DFT results

According to B3PW91, Cs3KAu4 in Pm-3m (on the lattice of Cs3RbAu4) has a calculated E_gap of 2.74 eV.
At the LDA (VWN) level, CrMo₂Ir₆Zn₃ in Cmmm shows a mean density of states in a window of roughly ±0.4 eV centred on EF of 0.587 states/eV per atom.
According to DFT-PBEsol, InY4Ga3 in P4/mmm has a volume of 22.8 Å³/atom.
According to DFT-PBEsol, γ-germanium(IV) nitride (+3% uniaxial strain along [111], other dimensions held) has a lowest zone-center optical phonon frequency (negative if imaginary) of 139.2 1/cm, a direction-averaged optical dielectric constant of 7.260, a n∞ (orientational average) of 2.694 and a linear birefringence (e-ray index minus o-ray index) of 0.057. Experimentally, unstrained Ge3N4 (Fd-3m) has a refractive index of 2.4 (Brillouin scattering combined with laser ultrasonics).
At the DFT-r2SCAN level, HgScAu₂Si₂ in Amm2 shows a lattice parameter a of 7.188 Å, a b of 4.214 Å, a c of 7.321 Å, a mass density of 10.42 g/cm3, an average nearest-neighbor distance of 2.628 Å and a Hg–neighbour distance averaged over the 14 closest atoms of 3.220 Å.
According to GFN1-xTB (tight binding), Ga₂AlBP₄ in P3m1 (+3% biaxial strain in the (10-10) plane) has a volume of 20.4 Å³/atom.
According to DFT-PBEsol, B₂PAs in I-42d has a volume of 12.5 Å³/atom.
According to PET-MAD-S 1.6 (machine-learned potential), Ba2SH2 in I4/mmm has a lowest zone-center optical phonon frequency (negative if imaginary) of 77.49 1/cm.
According to DFT-PBEsol, SnSi5C6 in P3m1 (-2.4% biaxial strain in the (0001) plane, other dimensions held) has a strain energy of 23.01 meV atom⁻¹ and a ⟨σ∥⟩ (tension positive) of -14.31 GPa.
According to DFT-r2SCAN, NaAuS₃ in C2/c has a lowest zone-center optical phonon frequency (negative if imaginary) of -26.15 1/cm.
At the r2SCAN+rVV10 level, NiAsTe in P3m1 shows a volume of 19.7 Å³/atom.
At the WC level, MgYNi₂P₂ in P-3m1 shows a mean density of states in a window of roughly ±0.2 eV centred on EF of 0.403 states/eV per atom.